Computed values

Measurements on CsIO3 (R3m) find a band gap of 4.2 eV (powder). According to evGW0 from PBE, CsIO3 (R3m) has a smallest direct gap from eigenvalue self-consistent GW0 of 5.27 eV.